Within DFT-PBEsol, CuSnF6 (R-3) is found to have a volume per atom of 13.4 Å3/atom. Measurements on it find a volume of 13.12 Å³/atom (diffraction).

ScGaSb2 (C2221) was studied in PET-OMat-S (machine-learned potential), where its volume per atom equals 23.9 Å3/atom.

cubic barium metatitanate (under 4 GPa pressure, Pm-3m starting geometry) was studied in DFT (r2SCAN), where its volume per atom equals 12.5 Å3/atom. Experiment gives BaTiO3 (Pm-3m) at ambient pressure a volume of 12.86 Å³/atom (diffraction).

Within DFT-PBEsol, rutile titanium(IV) oxide is found to have a volume per atom of 10.3 Å3/atom. Measurements on it find a volume of 10.38 Å³/atom (diffraction).

Within rSCAN, B3 magnesium monoxide is found to have a volume per atom of 11.8 Å3/atom. In experiments on MgO (Fm-3m), the volume is 9.28 Å³/atom (77 K, diffraction).

TiSi2C2Sn (P3m1) was studied in rVV10, where its volume per atom equals 14.7 Å3/atom.

Within DFT (r2SCAN), KF (Fm-3m) is found to have a volume per atom of 18.8 Å3/atom. Experimentally, it has a volume of 19.11 Å³/atom (diffraction).

Within rev-vdW-DF2, Ga2AsBr (R3m) is found to have a volume per atom of 28.3 Å3/atom.

HfZrCN (R3m) (-3% biaxial strain in the (0001) plane) was studied in SevenNet-l3i5 (machine-learned potential), where its volume per atom equals 12.0 Å3/atom.

In2SSe2 (P-6m2) was studied in DFT-PBE, where its volume per atom equals 27.6 Å3/atom.

SrMgCuBi2 (P3m1) was studied in LAK, where its volume per atom equals 31.3 Å3/atom.

Within DFT-PBE, PdNiP (P-62m) is found to have a volume per atom of 12.9 Å3/atom.